We ran revTPSS on ZrGeO4 [I41/a] and found that its isotropic shear modulus is 87.9 GPa, its isotropic Young's modulus is 233 GPa, its isotropic Poisson's ratio is 0.325, its elastic constant C11 is 401 GPa, its elastic constant C12 is 175 GPa and its elastic constant C13 is 135 GPa.
When CeCu2Si2 [I4/mmm] is calculated with r2SCAN+D4, the bulk modulus is 117 GPa. Experimentally, CeCu2Si2 (I4/mmm) has a bulk modulus of 125 GPa.
When calcite-type CMgO3 is calculated with r2SCAN, Reuss's bound, as under hydrostatic pressure, the bulk modulus is 116 GPa. Experimentally, CMgO3 (R-3c) has a bulk modulus of 114 GPa (magnesite).
We ran r2SCANh on perovskite CoHoO3 (remark: 4f levels left out) and found that its computed least direct gap is 2.52 eV.
We ran CAM-B3LYP on BaS2Sn [P21/c] (structure relaxed with r2SCAN+rVV10) and found that its computed least direct gap is 5.13 eV. Experimentally, it has a band gap of 2.4 eV (monoclinic).
When fluorite-type H2Y is calculated with r2SCAN+D4, the formation energy is -0.85 eV/atom. In experiments on it, the formation enthalpy is -225 kJ/mol, or -0.777 eV per atom.
We ran rev-vdW-DF2 on cubic BH4Rb [F-43m] and found that its formation energy is -0.41 eV/atom. Experiment gives BH4Rb (Fm-3m) a formation enthalpy of -246 kJ/mol, or -0.425 eV/atom (298 K).
We ran r2SCAN meta-GGA on γ-CuBr [F-43m] and found that its computed band gap is 0.87 eV. In the lab, it shows a band gap of 2.94 eV (cubic, 293 K).
When FeSi-type OsSi [P213] is calculated with HSE06 hybrid DFT, the computed band gap is 1.14 eV. In the lab, it shows a band gap of 0.34 eV (cubic).
We ran r2SCAN+rVV10 on F6Rb2Zr [P-3m1] and found that its highest phonon at Γ with LO-TO splitting is 589 cm⁻¹.
When P2Se5 [P21/c] is calculated with rev-vdW-DF2, the formation energy is 0.01 eV/atom.
When InSb is calculated with r2SCANh, the computed band gap is 0.47 eV. Measurements on InSb (F-43m) find a band gap of 0.17 eV (zincblende, 300 K).
We ran r2SCAN meta-GGA on hcp Tb [P63/mmc] and found that its lattice constant a is 3.625 Å and its lattice constant c is 5.783 Å. In experiments on it, a = 3.6, c = 5.7 Å (cph).
When bixbyite O3Sc2 is calculated with optB88-vdW, the lattice constant a is 9.858 Å. In the lab, it shows a = 9.86 Å.
When Ga3Ge2O10Pr3S3 [P-62c] (structure relaxed at the r²SCAN level) is calculated with an optimally tuned hybrid (remark: 4f levels left out), the computed band gap is 5.60 eV.
When B21W5 [P63/m] is calculated with AM05, the formation energy is -0.26 eV/atom.
When corundum-type Mg4O9Ta2 is calculated with PBE0, the highest phonon at Γ with LO-TO splitting is 830 cm⁻¹.
We ran r2SCAN0 on MgO5Te2 [Pbcn] and found that its electronic permittivity is 3.73.
When O13V6 [C2/m] is calculated with r2SCAN+D4, the spin moment of V is 0.74 μB and the spin moment of O is 0.14 μB.
When FeGa3 [P42/mnm] is calculated with DFT-LDA, the formation energy is -0.28 eV/atom. As measured, it has a formation enthalpy of -99.2 kJ/mol (powder, 298 K, direct synthesis calorimetry).
We ran PET-OMATPES (a learned potential that was trained on r2SCAN), at its own relaxed structure and not DFT's on rock-salt CrN and found that its formation energy is -0.84 eV/atom. Measurements on CrN (Fm-3m) find a formation enthalpy of -117.2 kJ/mol (298 K).
When Be3Al2Si6O18 [P6/mcc] is calculated with vdW-DF-cx, the formation energy is -2.90 eV/atom. When it is measured, the formation enthalpy is -9007 kJ/mol (beryl, 298 K).
When rock-salt RbF [Fm-3m] is calculated with HSE06 hybrid DFT, the electronic permittivity is 1.97. As measured, it has an electronic permittivity of 1.96.
We ran PBE+D3 on CrF3 [R-3c] (remark: D3 may have made this false; in its own antiferromagnetic order) and found that its net magnetic moment is 0.00 μB/atom.
We ran revPBE on monoclinic La2O7Ti2 and found that its electronic permittivity is 5.34.
We ran r2SCAN+rVV10 on NaMgF3 [Pnma] and found that its lattice constant a is 5.465 Å, its lattice constant b is 7.589 Å and its lattice constant c is 5.293 Å. Experiment gives it a = 5.481, b = 7.641, c = 5.335 Å (125 K, diffraction, on the paper's own axes).
When olivine-type Al2BeO4 is calculated with r2SCANh, the static dielectric constant is 8.6. Experiment gives it a static permittivity of 8.93 (chrysoberyl).
We ran LC-ωPBE on CaOSZn [P63mc] (structure relaxed at the r²SCAN level) and found that its computed band gap is 9.03 eV. Experiment gives CaOSZn (P63mc) a band gap of 4.27 eV (powder, diffuse reflectance).
When AlBr3 [P21/c] is calculated with DFT (PBE) (remark: it relaxed far from the starting structure), the lattice constant a is 7.799 Å, the lattice constant b is 10.102 Å, the lattice constant c is 9.664 Å and the cell angle β is 96.46 degrees.
When Cs3I9Sb2 [P-3m1] is calculated with rVV10, the lattice constant a is 8.427 Å and the lattice constant c is 10.450 Å. Experiment gives it a = 8.46, c = 10.398 Å (X-ray diffraction).
When antiperovskite CMgNi3 is calculated with HSE06+D3, the formation energy is -0.15 eV/atom.
We ran r2SCAN+rVV10 on cotunnite-type CaH2 [Pnma] and found that its formation energy is -0.70 eV/atom. In experiments on it, the formation enthalpy is -45.1 kcal/mol, or -0.652 eV/atom (orthorhombic, C29 type).